Simulation summary

K2PdF3Cl in Amm2; SevenNet-0 (machine-learned potential); G_Hill: 9.64 GPa; Hill Young's modulus EH: 24.69 GPa; Poisson's ratio (Voigt–Reuss–Hill average): 0.281; longitudinal wave speed cL in a polycrystal: 3.180 km s⁻¹; aggregate shear-wave velocity VS: 1.756 km s⁻¹; Debye temperature ΘD from the average sound velocity: 211.1 K
rhombohedral Ag1 Cs2 Fr3 P1 Sb1 in R3m; PET-MAD-S 1.6 (machine-learned potential); ΔEf: -0.4 eV per atom
Cu3Mo13 in Amm2, +1.5% shear strain between [100] and [001]; optPBE-vdW; D(E) averaged from about 0.4 eV below to about 0.4 eV above EF: 0.825 states/eV per atom
orthorhombic Fe5 Si1 Sn2 in Cmmm; r2SCAN (remark: not the ground state; doubtful: it relaxed to a cell whose proportions differ from the given one's by over 8%); cell volume per atom: 14 Å³ per atom
orthorhombic iron diboride in Pmmn; RPA@r2SCAN; ΔEf: -0.2 eV per atom
triclinic Bi1 P4 S4 Sb3 in P1; rVV10; bulk modulus K: 21 GPa
tetragonal Ca1 Co1 Ge2 Ni1 in P4₂/mmc; WC; magnetic moment: 0.1 μ_B/atom
orthorhombic Li1 O4 Sc1 Zn2 in Aem2; HSE06; calculated band gap: 4.3 eV
C18H10Br2N2 in P21/c; rVV10; harmonic average of the effective mass of holes over crystal directions: 2.720 m₀; G_Hill: 6.20 GPa; Hill Young's modulus EH: 16.53 GPa; Poisson's ratio (Voigt–Reuss–Hill average): 0.334
trigonal Pb1 Se1 Sn1 Te1 in P3m1; LDA (remark: doubtful: it includes the strain energy of another functional's geometry); ΔEf: -0.2 eV per atom
orthorhombic Co1 Fe2 Ni5 in Pmmm, +1.2% strain applied along the [001] axis; MEAM (force field); cell volume per atom: 11 Å³ per atom
orthorhombic F4 Mn1 Zn1 in Pnc2; r2SCAN (remark: not the ground state); calculated band gap: 1.9 eV
orthorhombic dicalcium stannate in Pbam, biaxial ε∥ = +1.5%, (001) plane; HSE06; a: 5.833 Å; b lattice parameter: 9.903 Å; c-axis length: 3.241 Å; density: 4.663 g/cm³; average nearest-neighbour interatomic distance: 2.164 Å; d_min(Ca–first shell): 2.371 Å [observed: Ca2SnO4 (orthorhombic Pb2PtO4-type, Pbam): a = 5.75, b = 9.699, c = 3.266 Å (powder XRD, on the paper's own axes)]
LuWN3 in R3c; PBEsol (remark: without LO-TO splitting); highest optical phonon frequency at Γ: 958 1/cm
orthorhombic Br3 In2 Na1 in Immm, Immm ordering; SevenNet-l3i5 (machine-learned potential); cell volume per atom: 35 Å³ per atom
trigonal Pt2 S2 Se4 Ta1 in P3m1, at the lattice parameters of TaSn₂S₂Se₄; SCAN; D(E) averaged from about 0.2 eV below to about 0.2 eV above EF: 0.258 states/eV per atom
Mn2CoAl3 in P4/mmm; LDA (remark: doubtful: it relaxed to a cell whose proportions differ from the given one's by over 8%); D(E) averaged from about 0.2 eV below to about 0.2 eV above EF: 0.691 states/eV per atom; degree of spin polarisation around EF: -59.67 %; maximum site-projected spin moment: 1.711 Bohr magnetons; MAE (positive for easy axis): 0.104 meV/atom; MAE per unit volume (positive for easy-axis anisotropy): 1.430 MJ/m³; atomic orbital magnetic moment (most magnetic element): 0.060 Bohr magnetons
tetragonal Ca1 Co1 Ni1 Si2 in I-4m2; r2SCAN; D(E) averaged from about 0.4 eV below to about 0.4 eV above EF: 0.614 states/eV per atom
C22H2F10O2S3 in P-1; optB86b-vdW; calculated minimum direct energy gap: 1.825 eV
trigonal Ge2 K2 O7 Pb1 Sr1 in P3; vdW-DF3-opt1; cell volume per atom: 18 Å³ per atom
Hf5Ga3 in P63/mcm, -0.8% biaxial strain in the (0001) plane; PBEsol; D(E) averaged from about 0.4 eV below to about 0.4 eV above EF: 0.730 states/eV per atom; strain energy: 2.296 meV/atom; half-trace of the in-plane stress tensor (compression negative): -2.440 GPa
CH6F6N3As in R-3m, at 3 GPa; rVV10; cell volume per atom: 9 Å³ per atom
CdHgGe2P3As in P1, on the lattice of ZnHgGe2P3As; PBEsol; harmonic average of the effective mass of holes over crystal directions: 0.107 m₀
monoclinic Ag1 Cl4 K2 Rb1 in P2/m; PBEsol; cell volume per atom: 29 Å³ per atom
LuBiC3N6 in R3, -1% biaxial strain in the (0001) plane; PBEsol; cell volume per atom: 16 Å³ per atom
tetragonal Cu1 Ga1 Pd2 in P4/mmm, biaxial ε∥ = +1.6%, (001) plane; HSE06; cell volume per atom: 14 Å³ per atom
C10H34N4Li2O22P4 in P-1; rVV10 (remark: doubtful: the cell isn't fully relaxed); cell volume per atom: 9 Å³ per atom
Sc2TeSe in P1; SevenNet-l3i5 (machine-learned potential); G_Hill: 31.70 GPa; Hill Young's modulus EH: 83.24 GPa; Γ-point frequency of the computational cell's topmost phonon branch: 218.9 1/cm; E_rel (reference: R3m ordering, 40% unlike pairs): 31.11 meV/atom; Poisson's ratio (Voigt–Reuss–Hill average): 0.313; longitudinal wave speed cL in a polycrystal: 4.686 km s⁻¹
tetragonal Cd1 Pb3 S4 in P4/mmm, P4mm ordering; MACE-MPA-0 (machine-learned potential); relative energy vs. P4/mmm ordering: 0.000 meV/atom
rhombohedral As1 Ga2 In3 Sb4 in R3m, biaxial ε∥ = -0.5%, (0001) plane; r2SCAN; (0001) out-of-plane strain: 0.267 %
trigonal F6 Ni1 Sr2 in P-3m1; r2SCAN; ΔEf: -3.5 eV per atom
orthorhombic Ca2 Mn1 Se3 in Cmcm, ↑↓↑↓ spin stacking of (001) planes; PBEsol; cell volume per atom: 24 Å³ per atom